First-principles data

Task: estimate the GGA-PBEsol result for LaPt5 in #191 (-0.8% axial strain in the [1-100] direction).
Answer: V/N 18.2 Å³/atom
In experiments on unstrained LaPt5 (P6/mmm), the volume is 18.42 Å³/atom (diffraction).

Q: What does rSCAN give for Hf5N5O2 in #12?
A: The V/N is 11.4 Å³/atom.

Q: What does PET-OMAD-S (machine-learned potential) give for Al2CS in #160 (uniaxially strained by +1% along [1-100], zero transverse strain)?
A: The strain energy Es is 1.055 meV/atom and the axial stress under uniaxial loading (tensile positive) is 2.171 GPa.

Q: What does GGA-PBE give for CrNbN2 in #123 (uniaxially strained by +1.6% along [001], zero transverse strain)?
A: The magnetization M is 0.57 μB per atom.

Task: estimate the GW (G₀W₀@PBE) result for ScGaAl2N4 in Pm.
Answer: calculated band gap Eg 4.42 eV

Task: estimate the GFN1-xTB (tight binding) result for Cu2HgBr4 in #121 (remark: doubtful).
Answer: direction-averaged hole mass mh (harmonic mean) 4.479 m0

Q: What does GGA-PBEsol give for W2MoCrN4 in #164 (remark: doubtful; without LO-TO splitting)?
A: The highest Γ-point phonon frequency is 640 cm^-1.

Task: estimate the GGA-PBE result for Si2GeO6 in #5 (remark: doubtful).
Answer: direction-averaged hole mass mh (harmonic mean) 3.552 m0

Q: What does DFT-LDA give for K2BrI in #123?
A: The V/N is 31.0 Å³/atom.

Q: What does GGA-PBEsol give for SiCO4 in #3 (under biaxial strain of -3.6% in the (010) plane)?
A: The V/N is 9.1 Å³/atom.

Task: estimate the rev-vdW-DF2 result for Ge2SSe in #31.
Answer: calculated band gap Eg 0.79 eV
In experiments on Ge2SSe (alloy, Pnma), the band gap is 1.38 eV (polarised absorption and photoreflectance).

Task: estimate the revPBE+D3 result for CsPbI2Br in Pmmm (started as P21/m).
Answer: formation energy -1.43 eV per atom

Q: What does PET-OMAD-S+D3(BJ) (machine-learned potential) give for CaZn2P2 in #164 (under biaxial strain of +1.5% in the (11-20) plane)?
A: The strain energy Es is 3.904 meV/atom and the ⟨σ∥⟩ (tension positive) is 2.305 GPa.

Task: estimate the GFN1-xTB (tight binding) result for AlP (aluminum monophosphide) in #166.
Answer: bulk modulus K 56 GPa
Measurements on AlP (F-43m) find a bulk modulus of 95 GPa.

Task: estimate the SCAN result for Li2Au in #160 (remark: doubtful: it includes the strain energy of another functional's geometry).
Answer: formation energy -0.30 eV per atom

Task: estimate the GGA-PBE result for Sr2HfSnO6 in #123 (at 2.5 gigapascals).
Answer: V/N 13.9 Å³/atom

Q: What does SevenNet-l3i5 (machine-learned potential) give for RbLiTa2O6 in #160?
A: The lowest optical phonon frequency at Γ (imaginary shown as negative) is 62.99 cm^-1.

Q: What does MACE-MPA-0 (machine-learned potential) give for Al2InGa3N3P3 in P31m?
A: The lowest optical phonon frequency at Γ (imaginary shown as negative) is 90.90 cm^-1.

Q: What does GGA-PBEsol give for Cs6CoZnCl10 in #121 (-2.4% axial strain in the [110] direction)?
A: The mean transverse strain ε_trans is 0.619 %.

Q: What does PBE+D3(BJ) give for In3AlNSb3 in #25 (ε_biax = +1% in the (001) plane, all other strains zero)?
A: The calculated band gap Eg is 0.00 eV.

Q: What does GGA-PBEsol give for zinc-blende cadmium monoxide (under biaxial strain of +0.75% in the (001) plane)?
A: The V/N is 16.3 Å³/atom.
Experiment gives unstrained CdO (Fm-3m) a volume of 12.94 Å³/atom (diffraction).

Q: What does r2SCAN+SOC give for ScIn2BN4 in #156?
A: The conduction-band effective mass is 0.21 m0.

Task: estimate the r2SCAN0 result for tetragonal silver monoiodide (ε_biax = +3% in the (001) plane, all other strains zero).
Answer: calculated Eg^dir 3.340 eV
Experiment gives unstrained AgI (P63mc) a band gap of 2.8 eV.

Q: What does PET-OMat-S (machine-learned potential) give for ScAlP2 in #156?
A: The G_VRH is 15.00 GPa, the polycrystalline Young's modulus (Hill) is 41.89 GPa, the elastic stiffness c11 is 91.52 GPa, the elastic stiffness c12 is 48.20 GPa, the elastic stiffness c13 is 55.87 GPa and the elastic stiffness c33 is 104.6 GPa.